Simulation summary

DFT-r2SCAN run on 1:2 ordered perovskite Ba3MgO9Ta2 finished: density = 7.61 g/cm³, cohesive energy = 6.60 eV/atom [measured: density 7.636 g/cm³ (1:2 ordered hexagonal perovskite, theoretical density from lattice parameters)]
DFT-HSE06 run on monoclinic CaO12Si4Sr3 (C2) finished: calculated band gap = 6.2 eV
DFT-r2SCAN run on CsTa(PO4)2 (C2/m) finished: magnetic moment = 0.0 μB/atom
DFT-PBEsol run on tetragonal zirconium nickel antimonide Zr3Ni4Sb4 (I-42m) finished: magnetic moment = 0.0 μB/atom
r²SCAN+rVV10 run on tetragonal magnesium cadmium zinc telluride Mg2CdZn2Te5 (I-4m2) finished: shear modulus = 17 GPa, Young's modulus = 44 GPa
r²SCAN+rVV10 run on orthorhombic titanium tin oxide TiSn2O4 (Pbam), non-spin-polarized finished: density = 5.50 g/cm³, cohesive energy = 5.58 eV/atom
DFT-r2SCAN run on cubic magnesium silver antimonide MgAgSb (F-43m) finished: magnetic moment = 0.0 μB/atom
DFT-r2SCAN run on CsCl-type CaO finished: magnetic moment = 0.0 μB/atom
r²SCAN+rVV10 run on tetragonal zinc beryllium telluride ZnBeTe2 (P-4m2) finished: formation energy = -0.5 eV/atom
DFT-r2SCAN run on tetragonal cobalt niobium oxide CoNb2O6 (P42/mnm) finished: volume = 11 Å³/atom [measured: CoNb2O6 (Pbcn): volume 11.32 Å³/atom (diffraction)]
derived from the RPA on a second structure type (on r²SCAN's orbitals) run on tetragonal nickel palladium germanide NiPdGe (P4/nmm) finished: absolute RPA energy difference from the half-Heusler form = 239 meV per atom
DFT-r2SCAN run on CaZn2N2 (P-3m1) finished: volume = 12 Å³/atom